Simulation summary

rhombohedral ordered Al0.5Ga0.5N (R-3m) / PET-OMAD-S+D3(BJ) (machine-learned potential) / C44: 136.2 GPa / isotropic Poisson ratio (VRH): 0.240 / vL (polycrystal): 9.123 km/s / transverse sound velocity vt of the polycrystalline aggregate: 5.337 km/s / θD from elastic constants: 857.3 K
hexagonal indium(III) nitride, (0001) plane strained biaxially by +1.5% / DFT (PBE) / cell volume per atom: 16.3 Å³/atom [measured: unstrained InN (P63mc): volume 15.39 Å³/atom (diffraction)]
tetragonal MoVN2 (P4/mmm) / DFT (PBEsol) / cell volume per atom: 9.2 Å³/atom
orthorhombic SnWO5 (Pmc21), [001] axis strained by +2%, remaining dimensions unchanged / r²SCAN+SOC / theoretical Eg^dir: 1.963 eV
triclinic SrCo2As2O8 (P-1) / PBE+U / lattice parameter a: 5.723 Å / b-axis lattice constant: 7.254 Å / c-axis length: 9.545 Å [measured: a = 5.713, b = 6.903, c = 9.417 Å (single crystal, single-crystal X-ray diffraction, on the paper's own axes)]
WC-type vanadium mononitride / MACE-MPA-0 (machine-learned potential) / energy relative to the rock-salt phase: 49.02 meV atom⁻¹
L21 MnNi2Al, -1.5% axial strain in the [001] direction / SevenNet-0 (machine-learned potential) / cell volume per atom: 12.1 Å³/atom
cubic Hg3As2 (mercury(II) arsenide) (Pn-3m) / DFT (PBE) / cell volume per atom: 28.5 Å³/atom